Simulation summary

With PBEsol, we obtain for ZnBa$_{3}$P$_{2}$O in P4/mmm, #123 (at 1.5 GPa) a volume of 29.0 Å³ per atom.
With PBEsol, we obtain for V$_{4}$Ta$_{3}$ in I4/mmm, #139 a volume of 15.0 Å³ per atom.
Calculations on Cu$_{2}$Y$_{2}$Zn in P4/mbm, #127 with PET-OMat-S (machine-learned potential) yield a volume of 20.2 Å³ per atom.
With LDA, we obtain for C6H10F6N2Si in P2/c a volume of 8.7 Å³ per atom. When it is measured, the volume is 9.40 Å³/atom (100 K, diffraction).
With r2SCAN, we obtain for Rh4NiAl5 in P4/mmm a volume of 12.9 Å³ per atom.
With rVV10, we obtain for C$_{14}$H$_{18}$Au$_{2}$Cl$_{4}$N$_{2}$ in C2/m, #12 (+1.5% biaxial strain in the (001) plane) a volume of 11.3 Å³ per atom. Experimentally, unstrained C14H18Au2Cl4N2 (C2/m) has a volume of 11.88 Å³/atom (298 K, diffraction).
With PBEsol, we obtain for Fe3Si2 in R-3m a volume of 12.1 Å³ per atom.
Calculations on PbBi$_{2}$SnO$_{6}$ in R3, #146 with PBEsol yield a volume of 15.8 Å³ per atom.
Calculations on AuVTe2 in R-3m (at 15 GPa) with SG4 yield a volume of 19.3 Å³ per atom.
With PBEsol, we obtain for SiGeS4 in P2221 a volume of 22.5 Å³ per atom.
Calculations on AgW$_{4}$ in I4/m, #87 with PBEsol yield a volume of 15.9 Å³ per atom.
With PET-OMAD-S (machine-learned potential), we obtain for Zn$_{7}$Hf in Fm$\bar{3}$m, #225 a volume of 15.3 Å³ per atom.
Calculations on IrRuSc$_{2}$ in Fm$\bar{3}$m, #225 with r2SCAN+rVV10 yield a volume of 16.2 Å³ per atom.
Calculations on Pb$_{2}$Mg$_{5}$SrO in Cm, #8 with PBEsol yield a volume of 22.1 Å³ per atom.
Calculations on Ca5Ir3S12 in P-62m (+0.8% uniaxial strain along [1-100]) with MACE-MPA-0 (machine-learned potential) yield a volume of 20.9 Å³ per atom.
With PET-OMAD-S (machine-learned potential), we obtain for K8AgAuBr6 in Immm a volume of 36.0 Å³ per atom.
Calculations on Zr$_{2}$CaSrO$_{6}$ in I$\bar{4}$2m, #121 with PBEsol yield a volume of 13.4 Å³ per atom.
With MACE-MPA-0 (machine-learned potential), we obtain for Cu$_{2}$RhTi in I4/mmm, #139 a volume of 13.4 Å³ per atom.
With PET-OMAD-S (machine-learned potential), we obtain for SnTe in Pm-3m (at 4 GPa) a volume of 25.6 Å³ per atom. As measured, SnTe (Fm-3m) at ambient pressure has a volume of 31.45 Å³/atom (diffraction).
Calculations on V$_{2}$Sc$_{2}$O$_{7}$ in C2/m, #12 (spins alternating (110) planes) with PBEsol yield a volume of 12.5 Å³ per atom.
With r2SCAN, we obtain for Nb2IrGe2 in P4/mbm a volume of 16.1 Å³ per atom.
Calculations on NiPt$_{6}$Fe in P4/mmm, #123 (+3% biaxial strain in the (001) plane) with EAM (force field) yield a volume of 14.1 Å³ per atom.
Calculations on NiNbGe in Pnma, #62 (-2% biaxial strain in the (001) plane) with r2SCAN yield a volume of 13.8 Å³ per atom.
Calculations on CoNi12Cu3 in P4/mmm with EAM (force field) yield a volume of 11.1 Å³ per atom.
Calculations on HfSi2O6 in C222 (at 20 GPa) with MACE-MPA-0 (machine-learned potential) yield a volume of 10.4 Å³ per atom.
With r2SCAN, we obtain for Ti$_{3}$Ta$_{2}$ in C2/m, #12 a volume of 17.6 Å³ per atom.
Calculations on calcium borophosphate in P3$_{2}$21, #154 with PBEsol yield a volume of 10.7 Å³ per atom. When CaBPO5 (P3221) is measured, the volume is 10.65 Å³/atom (diffraction).
Calculations on Mn4Rh4Ir3RuSi4 in P-43m with r2SCAN yield a volume of 13.2 Å³ per atom.
Calculations on CuNa$_{2}$SbS$_{4}$ in Amm2, #38 with PBEsol yield a volume of 24.8 Å³ per atom.
With rVV10, we obtain for C$_{4}$H$_{12}$P$_{10}$S$_{8}$ in P$\bar{1}$, #2 (at 1 GPa) a volume of 15.5 Å³ per atom.
Calculations on MoTiN in I4$_{1}$md, #109 (+2% uniaxial strain along [110]) with PET-OMat-S (machine-learned potential) yield a volume of 12.4 Å³ per atom.
Calculations on InTi$_{2}$N MAX phase with r2SCAN yield a volume of 14.4 Å³ per atom.